LaPdNiGe2 (P4/nmm) | optB86b-vdW (remark: doubtful: it includes the strain energy of another functional's geometry) | formation energy: -0.8 eV/atom
NbW2Mo8 intermetallic (C2/m, #12) | DFT-HSE06 (remark: doubtful: it includes the strain energy of another functional's geometry) | formation energy: 0.0 eV/atom
ordered Cs0.5Rb0.5S (Imm2, #44) | PBEsol+D3 (remark: doubtful: it includes the strain energy of another functional's geometry) | formation energy: -1.0 eV/atom
CaAg2In intermetallic (P6_3/mmc, #194) | DFT-r2SCAN | formation energy: -0.3 eV/atom
MoFe2Pt3 (P4/mmm) | DFT-PBEsol | formation energy: -0.2 eV/atom
Ag3TeS3F (R3m, #160) | DFT-r2SCAN | formation energy: -0.4 eV/atom
TiWCu intermetallic (P4/nmm, #129) | DFT (LDA) (remark: doubtful: it includes the strain energy of another functional's geometry) | formation energy: -0.1 eV/atom
ordered Nb2Se0.5S0.5 (Imma, #74) | HSE06+D3(BJ) | formation energy: -0.8 eV/atom
palladium tin fluoride PdSnF6 (P-31c, #163) | optPBE-vdW (remark: doubtful: it includes the strain energy of another functional's geometry) | formation energy: -2.0 eV/atom
Pt4CuGa (C2/m) | DFT-r2SCAN | formation energy: -0.4 eV/atom
Co2AgCu3 intermetallic (P3m1, #156) | DFT (LDA) (remark: doubtful: it includes the strain energy of another functional's geometry) | formation energy: 0.2 eV/atom
LaScO3 (R3c) | DFT-HSE06 | formation energy: -3.7 eV/atom
Al3B2P5 (Imm2, #44) | DFT-r2SCAN | formation energy: -0.4 eV/atom
γ-tungsten(VI) oxide | LAK (remark: doubtful: it includes the strain energy of another functional's geometry) | formation energy: -2.4 eV/atom; vs experiment: formation enthalpy = -842.9 kJ/mol
Mg5ZrTa3 (Imm2) | PET-OMAD-S (machine-learned potential) | formation energy: 0.2 eV/atom
palladium hafnium silicide Pd2Hf3Si4 (C2/m, #12) | DFT-PBEsol | formation energy: -0.8 eV/atom